First-principles data

HSE predicts that BiAlPAs (space group R3m) has a calculated band gap of 0.0 eV.
r²SCAN0 gives Pb2HfSnO6 (space group P4mm) a calculated smallest direct gap of 4.838 eV.
DFT-LDA gives NiCu (space group Fdd2) a net moment of 0.1 μB/atom.
optB88-vdW gives TiO2 (space group P42/nmc) (remark: doubtful: the cell is unstable against strain in DFT) an elastic constant C11 of 275.3 GPa, an elastic constant C12 of 328.8 GPa, an elastic constant C13 of 71.34 GPa, an elastic constant C33 of 170.8 GPa and an elastic constant C44 of -82.64 GPa.
MACE-MPA-0 (machine-learned potential) gives ordered Ba0.5Sr0.5HfO3 (space group Fm-3m, cubic) a bulk modulus of 162 GPa.
GGA-PBEsol predicts that YHg (space group Pm-3m, cubic) has a volume of 25 Å³/atom. In the lab, it shows a volume of 24.96 Å³/atom (diffraction).
GGA-PBEsol gives TiNbCo4Al2 (space group R-3m, rhombohedral) a density of states within about 0.2 eV of the Fermi level of 0.489 states/eV per atom, a spin polarisation near the Fermi level of 77.74 % and a largest spin moment on one atom of 0.867 μB.
GGA-PBE gives Ta2CN (space group P-6m2, hexagonal) (-1.2% uniaxial strain along [0001]) a mean transverse strain of 0.196 %.
EAM (force field) predicts that B2 cobalt aluminide (space group Pm-3m, cubic) has a shear modulus (Hill average) of 30.33 GPa, a Young's modulus (Hill average) of 84.50 GPa, an elastic constant C11 of 140.6 GPa, an elastic constant C12 of 126.8 GPa, an elastic constant C44 of 71.42 GPa and a Poisson's ratio (Hill average) of 0.393. Experiment gives it a Young's modulus of 300 GPa (B2, 250 K).
GGA-PBE gives MoIrGe (space group P4/nmm, tetragonal) a calculated band gap of 0.0 eV.
rev-vdW-DF2 gives KTeSeO6 (space group Imma, orthorhombic) (remark: doubtful: it includes the strain energy of another functional's geometry) an energy of formation of -1.1 eV/atom.
PET-OMat-S (machine-learned potential) gives B11 TiAg (at 1.5 GPa) a volume of 17 Å³/atom. In the lab, TiAg (P4/mmm) at ambient pressure shows a volume of 17.17 Å³/atom (diffraction).
GGA-PBE predicts that hcp Li (space group P63/mmc) has a density of states within about 0.2 eV of the Fermi level of 0.493 states/eV per atom, a mean Fermi velocity of 7.638 10⁵ m/s, a Drude plasma energy (mean over directions) of 6.531 eV, a Drude plasma energy (in the basal plane) of 6.531 eV, a Drude plasma energy (along c) of 6.533 eV and a resistivity times mean free path, ρλ (mean over directions) of 9.530 10⁻¹⁶ Ω m². Experimentally, Li (Im-3m) has a plasma energy of 6.4 eV (Drude fit to optical data).
GGA-PBE gives TaW2 (space group Fmmm, orthorhombic) (-1.2% biaxial strain in the (001) plane) a lowest optical phonon at the zone centre (negative if imaginary) of 112.7 cm⁻¹.
GGA-PBEsol predicts that Cu2ZnSnO4 (space group P-3m1, trigonal) (-1.5% biaxial strain in the (0001) plane, other dimensions held) has a mean distance to the nearest neighbour of 1.884 Å, a shortest distance from Zn to its first shell of neighbours of 2.084 Å and a longest distance from Zn to its first shell of neighbours of 2.084 Å.
GGA-PBE gives SmZnSi (space group P4/nmm) a volume of 21 Å³/atom.
revPBE predicts that LaAgO3 (space group R-3c, rhombohedral) (started as R-3c) has a volume of 14 Å³/atom.
revPBE predicts that SrVBi2 (space group I4/mmm, tetragonal) (remark: doubtful: it includes the strain energy of another functional's geometry) has an energy of formation of -0.3 eV/atom.
HSE06@PBE predicts that rubidium tungstate (space group Fd-3m, cubic) has a calculated smallest direct gap of 6.114 eV.
PET-OMat-S (machine-learned potential) gives NiPd (space group C2/m) an energy of formation of 0.0 eV/atom.
HSE06@PBE predicts that InGaN2 (space group P-4m2) (-0.5% biaxial strain in the (001) plane) has a calculated smallest direct gap of 1.358 eV. Experimentally, In0.5Ga0.5N (alloy, wurtzite, P63mc) has a band gap of 1.75 eV (film, 295 K, optical absorption).
PET-MAD-S 1.6+D3(BJ) (machine-learned potential) predicts that hydrogen iodide (space group Cmc21, orthorhombic) has a volume of 28 Å³/atom. Experimentally, HI (C2/c) has a volume of 28.91 Å³/atom (diffraction).
PBE+U gives Li2CoO2F (space group P-3m1, trigonal) a volume of 8 Å³/atom.
GGA-PBEsol gives Sr4GeBr4 (space group P-43m) a density of 3.445 g/cm³, a mean distance to the nearest neighbour of 3.056 Å, a lattice constant a of 7.100 Å and a mean distance from the Sr site to its 5 nearest neighbours of 3.086 Å.
r²SCAN gives WC-type vanadium monocarbide (+2% biaxial strain in the (0001) plane, other dimensions held) a lowest optical phonon at the zone centre (negative if imaginary) of 408.0 cm⁻¹.
PET-OMat-S (machine-learned potential) predicts that TiTaSiGe (space group Pmmm, orthorhombic) (+2% biaxial strain in the (001) plane) has an energy relative to the unstrained cell of 4.487 meV/atom and a mean in-plane stress, positive in tension of 2.270 GPa.
MACE-MPA-0 (machine-learned potential) gives Pb2ZrSnO6 (space group Pmm2, orthorhombic) an energy of formation of -2.1 eV/atom.
GGA-PBEsol gives Fe2Co3PtNi6 (space group Pm) (+1% biaxial strain in the (010) plane) a density of states within about 0.4 eV of the Fermi level of 1.081 states/eV per atom, a spin polarisation near the Fermi level of -52.10 %, a largest spin moment on one atom of 2.746 μB, an energy relative to the unstrained cell of 1.718 meV/atom and a mean in-plane stress, positive in tension of 2.402 GPa.
SevenNet-0 (machine-learned potential) gives Pd5Hg (space group P3m1, trigonal) (-1% biaxial strain in the (11-20) plane) an energy relative to the unstrained cell of 1.235 meV/atom and a mean in-plane stress, positive in tension of -1.159 GPa.
PET-MAD-S 1.6 (machine-learned potential) predicts that ZrCuSi2 (space group P4/nmm, tetragonal) (-3% biaxial strain in the (001) plane) (remark: without LO-TO splitting) has a top optical phonon of 386 cm-1.
PET-OMAD-S (machine-learned potential) gives pentaniobium trisilicide (space group I4/mcm, tetragonal) an energy of formation of -0.7 eV/atom. In the lab, it shows a formation enthalpy of -116 kcal/mol, or -0.6288 eV/atom (298 K).
GGA-PBE predicts that bcc barium metal has a density of 3.592 g/cm³, a mean distance to the nearest neighbour of 4.353 Å, a lattice constant a of 5.026 Å and a mean distance from the Ba site to its 8 nearest neighbours of 4.353 Å. In experiments on it, the density is 3.6 g/cm³ (bcc) and a = 5.019 Å (cubic).